Simulation summary

Within PET-OMat-S+D3(BJ) (machine-learned potential), rhombohedral bismuth telluride (-3.6% uniaxial strain along [1-100]) (remark: without LO-TO splitting) is found to have a top zone-centre optical mode of 146 cm^-1. As measured, unstrained Bi2Te3 (tetradymite, R-3m) has a highest zone-centre phonon of 134 cm⁻¹ (Raman spectroscopy).

orthorhombic RhAuAg4 (space group Pmmm, #47) was studied in DFT-r2SCAN (remark: without LO-TO splitting), where its top zone-centre optical mode equals 179 cm^-1.

Within DFT-PBEsol, tetragonal ZrTiCu (space group P4/mmm, #123) (remark: without LO-TO splitting) is found to have a top zone-centre optical mode of 266 cm^-1.

Within DFT-HSE06, orthorhombic Ag4ZnCuAl2 (space group Cmmm, #65) (remark: without LO-TO splitting) is found to have a top zone-centre optical mode of 238 cm^-1.

B2NP (space group P-4m2) (+2% biaxial strain in the (001) plane) was studied in DFT-r2SCAN (remark: without LO-TO splitting), where its top zone-centre optical mode equals 904 cm^-1.

Within DFT-PBEsol, BaAl2PtSi (space group I4mm) (remark: without LO-TO splitting) is found to have a top zone-centre optical mode of 317 cm^-1.

orthorhombic RbSc2Cl7 (space group Cmmm, #65) (-3% biaxial strain in the (001) plane) was studied in DFT-PBEsol (remark: without LO-TO splitting), where its top zone-centre optical mode equals 341 cm^-1.

Within DFT (LDA), tetragonal ordered SrCdSi0.5Ge0.5 (space group P4mm, #99) (remark: without LO-TO splitting) is found to have a top zone-centre optical mode of 233 cm^-1.

rhombohedral Nb2Ni3Co (space group R-3m, #166) was studied in MACE-MPA-0 (machine-learned potential) (remark: without LO-TO splitting), where its top zone-centre optical mode equals 359 cm^-1.

Within DFT-r2SCAN, monoclinic Cs2Na3LiBiAs (space group Pm, #6) (remark: doubtful: two programs disagree under PBEsol; without LO-TO splitting) is found to have a top zone-centre optical mode of 278 cm^-1.

Within DFT-PBEsol, cubic CsNa2Sb (space group Fm-3m, #225) (remark: without LO-TO splitting) is found to have a top zone-centre optical mode of 129 cm^-1.

tetragonal Ta4Mo3 (space group I4/mmm, #139) was studied in EAM (force field) (remark: without LO-TO splitting), where its top zone-centre optical mode equals 216 cm^-1.

tetragonal Mo2Si (space group I4/mcm, #140) (+5.4% shear strain between [100] and [001]) was studied in PET-OMAD-S (machine-learned potential) (remark: without LO-TO splitting), where its top zone-centre optical mode equals 483 cm^-1.

Within SevenNet-0 (machine-learned potential), BeMn3Te4 (space group P3m1) (on the lattice of BeCd3Te4) (remark: without LO-TO splitting) is found to have a top zone-centre optical mode of 412 cm^-1.

Within r²SCAN+rVV10, trigonal AlSnTe3 (space group P-31m, #162) (+2% biaxial strain in the (0001) plane, other dimensions held) (remark: without LO-TO splitting) is found to have a top zone-centre optical mode of 262 cm^-1.

Within DFT-HSE06, monoclinic BeZn4Se4Te (space group Cm, #8) (remark: without LO-TO splitting) is found to have a top zone-centre optical mode of 472 cm^-1.